Compound	Space group	System	measured	Theory	Remark	Top optical phonon [cm-1]
Li2O6TiW	R3	-	-	PET-OMat-S+D3(BJ) (machine-learned potential)	without LO-TO splitting	883
Fe9NiSn2	Cmmm	-	-	MACE-MPA-0 (machine-learned potential)	without LO-TO splitting	234
GeTaCSn	Pmm2	-	-	DFT-PBE	without LO-TO splitting	596
titanium dioxide	P6222	(11-20) biaxial strain, ε = -1.5%	unstrained TiO2 (rutile, P42/mnm): highest zone-centre phonon 826 cm⁻¹ (B2g, highest Raman-active mode)	DFT-PBEsol	without LO-TO splitting	989
ZrTi5N6	C2/m	-	-	GFN1-xTB (tight binding)	without LO-TO splitting	473
NiSb2	Pnnm	+1.6% biaxial strain in the (010) plane, other dimensions held	-	PET-MAD-S 1.6 (machine-learned potential)	without LO-TO splitting	226
CoIr2NiSi4	Pm	-	-	MACE-MPA-0 (machine-learned potential)	without LO-TO splitting	450
Ir2O8RuTi	Cmm2	-	-	SevenNet-0 (machine-learned potential)	without LO-TO splitting	669
ScBN2	Pmma	-	-	rVV10	without LO-TO splitting	1182
Be2MnCo	Fm-3m	-	-	DFT-PBEsol	without LO-TO splitting	555
cupric oxide	P42/mmc	ε_[001] = +1.2%, uniaxial	unstrained CuO (monoclinic (tenorite), C2/c): highest zone-centre phonon 625 cm⁻¹ (powder, 300 K, Raman spectroscopy)	DFT (LDA)	without LO-TO splitting	549
rubidium fluoride	P63/mmc	-	RbF (Fm-3m): highest zone-centre phonon 156 cm⁻¹ (far-infrared reflection)	PET-MAD-S 1.6 (machine-learned potential)	without LO-TO splitting	187
AuInNa2P2	P-4m2	-	-	PET-OMAD-S (machine-learned potential)	without LO-TO splitting	276
CdZnSe2	P63mc	-	-	PET-OMat-S (machine-learned potential)	without LO-TO splitting	221
HfSSi	P4/nmm	(001) biaxial strain, ε = +2%	-	AM05	without LO-TO splitting	344
Li2TaNbO6	Pmm2	-	-	SevenNet-l3i5 (machine-learned potential)	without LO-TO splitting	908
CuAu-ordered AsGa2P	-	with the lattice vectors of Al2AsP	-	DFT-PBE	without LO-TO splitting	334
wurtzite aluminum nitride	P63mc	ε_[0001] = +1.6%, uniaxial	AlN (F-43m): highest zone-centre phonon 646 cm⁻¹ (film, infrared spectroscopic ellipsometry)	PET-OMat-S (machine-learned potential)	without LO-TO splitting	693
InSbSTe2	-	sheet	-	DFT-PBE	without LO-TO splitting	222
Na5LiF6	P-3m1	-	-	SevenNet-0 (machine-learned potential)	without LO-TO splitting	446
NiAs-type NiTe	P63/mmc	-1.5% biaxial strain in the (0001) plane	-	SevenNet-l3i5 (machine-learned potential)	without LO-TO splitting	211
B2CMn2Tm	I4/mmm	-	-	SevenNet-l3i5 (machine-learned potential)	doubtful: it relaxed to a cell whose proportions differ from the given one's by over 8%; without LO-TO splitting	1240
Al3GaIn2N6	P3m1	under 10 GPa	-	DFT-r2SCAN	without LO-TO splitting	877
B4Hf3Ti	Cmmm	-	-	MACE-MPA-0 (machine-learned potential)	without LO-TO splitting	501